| Crystal | Symmetry | System | Method | Remark | Calculated electronic band gap [eV] | observed |
|---|---|---|---|---|---|---|
| Ge₆Si₅Sn | Cm, monoclinic | - | LAK | - | 0.8 | - |
| Ge₃O₈Sn | P2, monoclinic | ε_[001] = +1%, uniaxial | r²SCAN | - | 2.3 | - |
| GeN₈Si₅ | R3̄m, rhombohedral | (0001) plane strained biaxially by +1.5%, remaining dimensions unchanged | HSE06@PBE | - | 3.5 | - |
| CuCdGaO3 | P3m1 | on the lattice of CuCdInO3 | r²SCAN | - | 0.0 | - |
| LiTa₂O₅ (lithium tantalum oxide) | Pmmn, orthorhombic | - | LDA | - | 0.0 | - |
| CoNi3Si4 | Pmc21 | +2.4% biaxial strain in the (001) plane | GGA-PBE | - | 0.0 | - |
| Cd₂ZnS₃ (cadmium zinc sulfide) | C2, monoclinic | +2% (001) biaxial strain | HSE06@PBE | - | 2.2 | - |
| GeSe₂Sn | Cmc2₁, orthorhombic | +0.8% (100) biaxial strain | HSE06@PBE | - | 0.4 | - |
| RbAu3Se2 | P-3m1 | +3.6% biaxial strain in the (0001) plane | GW (G0W0 from PBE) | - | 2.0 | - |
| zirconium titanate (ZrTiO₄) | F4̄3m, cubic | - | GW (G0W0 from PBE) | - | 6.2 | ZrTiO4 (alloy, Pbcn): band gap 3.65 eV (diffuse reflectance at room temperature) |
| Br₂PPbSc | P6̄m2, hexagonal | - | HSEsol | - | 1.6 | - |
| LaTi₃Si₄ (lanthanum titanium silicide) | Pm, monoclinic | - | LDA | - | 0.0 | - |
| Ce₂YLuO₆ (cerium yttrium lutetium oxide) | Pm, monoclinic | - | r²SCAN | - | 0.6 | - |
| InAlAsSb | P3m1 | -0.75% biaxial strain in the (10-10) plane | HSE | - | 0.7 | - |
| B2PN | - | sheet, -3% biaxial strain in its plane | GGA-PBEsol | - | 1.3 | - |
| cubic perovskite strontium zirconium oxide | - | 5 GPa, Pmmm initial configuration | GW (G0W0 from LDA) | - | 5.3 | - |
| C₂N₃Zr₅ | R3̄m, rhombohedral | (0001) plane strained biaxially by +2.4%, remaining dimensions unchanged | GGA-PBE | - | 0.0 | - |
| Sr₂ZrNbO₆ (strontium zirconium niobium oxide) | P4/mmm, tetragonal | at p = 8 GPa | r²SCAN | - | 0.0 | - |
| Ni-Cu compound Ni₂Cu₅ | R3̄m, rhombohedral | (0001) plane strained biaxially by +2.4%, remaining dimensions unchanged | GGA-PBEsol | - | 0.0 | - |
| Ruddlesden-Popper Ba2SnO4 | I4/mmm | - | HSE06@PBE | - | 4.1 | - |
| In₂GaAlSb₄ (indium gallium aluminum antimonide) | Pmm2, orthorhombic | ε_[010] = -2%, uniaxial | PBE+D3 | - | 0.3 | - |
| B2 ScPt | Pm-3m | - | revPBE | - | 0.0 | band gap 0 eV (CsCl type, a metal, no gap) |
| As₄Mo₄PW | Cm, monoclinic | (001) plane strained biaxially by +2.4%, remaining dimensions unchanged | GGA-PBEsol | - | 0.0 | - |
| As₃Ga₅PSb | R3m, rhombohedral | - | HSE | - | 0.4 | - |
| WMoSe4 | P-6m2 | -1.5% biaxial strain in the (0001) plane | GFN1-xTB (tight binding) | - | 1.1 | Mo0.5W0.5Se2 (monolayer, P63/mmc): optical gap 1.65 eV (monolayer, 12 K, photoluminescence) |
| SrY2Si2 | P4mm | - | B3LYP | doubtful: the step to a band edge, which was taken from another method's bands, may not hold here | 1.0 | - |
| Hf-Ni-Cu compound Hf₂NiCu | Amm2, orthorhombic | - | revTPSS | - | 0.0 | - |
| Cd₃S₂Se | P3m1, trigonal | -2% (0001) biaxial strain | PBE0@PBE | - | 2.2 | - |
| rock-salt GaN | Fm-3m | - | HSE06@PBE | - | 1.4 | GaN (wurtzite, P63mc): band gap 3.4 eV (at Γ) |
| CaCdO₂ (calcium cadmium oxide) | P4/mmm, tetragonal | - | HSE06+SOC | - | 1.8 | Cd0.5Ca0.5O (alloy, Fm-3m): optical gap 2.83 eV |
| CGe₃Si₃Sn | Amm2, orthorhombic | - | SCAN | - | 0.0 | - |
| GeO₄Si | P2₁2₁2, orthorhombic | at p = 2 GPa | GGA-PBE | - | 3.0 | - |